Calculated properties

ZnCd4S5(11-20) surface (R3m), thickness t = 4.0 Å by DFT (PBEsol) → conduction band minimum below the vacuum level 3.83 eV
Fr2Se, (110)-oriented film, ~15 Å thick, outermost Fr replaced by Rb by TM → conduction band minimum below the vacuum level 2.16 eV
AlGaPAs(11-20) surface (P3m1), thickness t = 7.8 Å by PBEsol+D3 → conduction band minimum below the vacuum level 3.98 eV
MnCa2Br6, free-standing 2D crystal by DFT (PBEsol) → conduction band minimum below the vacuum level 4.26 eV
SnCsS3, (110)-oriented film, ~7 Å thick, outermost S replaced by O by HISS → conduction band minimum below the vacuum level 2.18 eV
BaPdO3 (P63mc), (11-20) surface, 5.7 Å film by HSE06 hybrid DFT → conduction band minimum below the vacuum level 2.51 eV
LiAuH2 (R-3m), (11-20) surface, 11.0 Å film by HSE06 hybrid DFT → conduction band minimum below the vacuum level 3.61 eV
FrSeO2F (P21/m), (010) surface, 16.5 Å film by sX-LDA → conduction band minimum below the vacuum level 2.77 eV
xenotime-type holmium arsenate(100) surface, thickness t = 10.6 Å by DFT (PBEsol) → conduction band minimum below the vacuum level 6.13 eV
CdI2-type cobalt(II) bromide, free-standing 2D crystal, 2 monolayers by rVV10 → conduction band minimum below the vacuum level 5.78 eV
CdGeBr4 (C2/m), free-standing 2D crystal, 1-layer by r2SCAN+rVV10 → conduction band minimum below the vacuum level 3.54 eV
LiNbO3-type magnesium metastannate(11-20) surface, thickness t = 7.9 Å by r2SCAN meta-GGA → conduction band minimum below the vacuum level 5.35 eV
Ga3B2P3Sb2 (R3m), (11-20) surface, 7.5 Å film by DFT-LDA → conduction band minimum below the vacuum level 4.41 eV
AlBN2(100) surface (P-4m2), thickness t = 9.8 Å by TASK → conduction band minimum below the vacuum level 2.08 eV
GaInAs2(100) surface (P-4m2), thickness t = 6.2 Å by AM05 → conduction band minimum below the vacuum level 4.46 eV
NaO2Cl(100) surface (C2/c), thickness t = 8.7 Å by r2SCAN meta-GGA → conduction band minimum below the vacuum level 2.35 eV
PbI2 (P3m1), sheet, 1 layer by rVV10 → conduction band minimum below the vacuum level 4.01 eV
zirconium diselenide (P63mc), free-standing 2D crystal, 3 monolayers by TASK (remark: doubtful) → conduction band minimum below the vacuum level 4.88 eV [experimental value: ZrSe2 (P-3m1): electron affinity 5.02 eV ((001) face, photoemission threshold minus known band gap)]
wurtzite magnesium sulfide(11-20) surface (P63mc), thickness t = 18.1 Å by HSE06 hybrid DFT → conduction band minimum below the vacuum level 2.66 eV
ZnHgS2, (100)-oriented film, thickness ≈ 10 Å, indices referred to the ordered cell, Se substituted for the outermost S by DFT-LDA → conduction band minimum below the vacuum level 4.69 eV
lutetium pyrosilicate(010) surface (P21/c), thickness t = 5.3 Å by r2SCAN meta-GGA → conduction band minimum below the vacuum level 2.60 eV
AlIrBaO6(11-20) surface (P312), thickness t = 7.6 Å by HSE06 hybrid DFT → conduction band minimum below the vacuum level 5.79 eV
indium phosphide(001) surface (P42/mnm), thickness t = 18.7 Å by WC → conduction band minimum below the vacuum level 4.39 eV [experimental value: InP (F-43m): electron affinity 4.4 eV (approximate value)]
Zn2MgTe3(100) surface (I-4m2), thickness t = 10.9 Å by MS0 → conduction band minimum below the vacuum level 3.36 eV